Crystal	Symmetry	Case	Functional	Remark	Result	lab value
ordered Hg0.25Zn0.75O	P-4m2	-	vdW-DF2	-	G_VRH 28.21 GPa; Young's modulus (Voigt–Reuss–Hill average) 77.58 GPa; C11 157.3 GPa; C12 53.40 GPa; C13 93.62 GPa; C33 137.6 GPa	-
Cl	Cmce	at 2 GPa	PET-OMAD-S+D3(BJ) (machine-learned potential)	without LO-TO splitting	highest phonon wavenumber at q = 0 (without LO–TO splitting) 460 1/cm	Cl (Cmce) at ambient pressure: highest zone-centre phonon = 540 cm⁻¹ (15 K, Raman spectroscopy)
Sc4AlC2Sb	P-6m2	-	MACE-MPA-0 (machine-learned potential)	-	atomic volume 17.9 Å³ per atom	-
CdSe	R3m	-	DFT-PBEsol	-	atomic volume 28.1 Å³ per atom	CdSe (P63mc): volume = 28.05 Å³/atom (diffraction)
HfAg2	P4/nmm	-	hybrid DFT (HSE06)	-	C44 57.63 GPa; Voigt-Reuss-Hill Poisson ratio ν_VRH 0.317; longitudinal wave velocity of the polycrystalline aggregate 3.681 km/s; polycrystalline transverse sound velocity 1.904 km/s; θD from elastic constants 236.5 K	-
CoPdSi2	Pmc21	on the lattice of IrPdSi2	r2SCAN+rVV10	-	density of states N(E) averaged over approximately EF ± 0.2 eV 0.273 states/eV per atom	-
CuCNS	P63mc	+5.4% shear strain between [0001] and [1-100]	hybrid DFT (HSE06)	-	calculated direct band gap 3.624 eV	CuCNS (rhombohedral beta-CuCNS, R3m): smallest direct gap = 3.84 eV (film, UV-vis absorption)
GaTaO4	F-43m	on the lattice of GaVO4	DFT-PBEsol	-	calculated direct band gap 5.167 eV	-
Hf4RhZn	P4/mmm	+2% biaxial strain in the (001) plane	MACE-MPA-0 (machine-learned potential)	-	lowest Γ-point phonon frequency excluding acoustic modes (imaginary reported as negative) 58.42 1/cm	-
RhCu2Al	P4/mmm	-	vdW-DF	-	atomic volume 13.6 Å³ per atom	-
Ti4SnC2Se	P-6m2	-	hybrid DFT (HSE06)	-	density of states N(E) averaged over approximately EF ± 0.2 eV 0.349 states/eV per atom	-
MnGaO3	P63/mmc	-	DFT (r2SCAN)	without LO-TO splitting	highest phonon wavenumber at q = 0 (without LO–TO splitting) 661 1/cm	-